First-principles data

Within HSEsol, SrBaLi4Te4 (space group P2/m, monoclinic) is found to have an average volume per atom of 29.2 Å³ per atom.
MoP2O7 (space group P21, monoclinic) was studied in r²SCAN, where its average volume per atom equals 13.8 Å³ per atom. As measured, MoP2O7 (Pa-3) has a volume of 12.53 Å³/atom (diffraction).
Within GGA-PBE, BeCuLu2O5 (space group P4/nmm, tetragonal) is found to have an average volume per atom of 11.8 Å³ per atom.
Pd3NpSi2 (space group Imma, orthorhombic) was studied in GGA-PBE, where its average volume per atom equals 17.1 Å³ per atom.
Os8IrB (space group P-6m2) was studied in GGA-PBE, where its average volume per atom equals 13.5 Å³ per atom.
Within r2SCAN+rVV10, UNI2 (space group Immm, orthorhombic) is found to have an average volume per atom of 32.4 Å³ per atom.
Within r2SCAN+U, MoAgF8 (space group P21, monoclinic) is found to have an average volume per atom of 16.6 Å³ per atom.
Sr2CoGe2O7 (space group P-421m) was studied in r²SCAN, where its average volume per atom equals 14.8 Å³ per atom. Experimentally, Sr2CoGe2O7 (P-421m) has a volume of 14.81 Å³/atom (diffraction).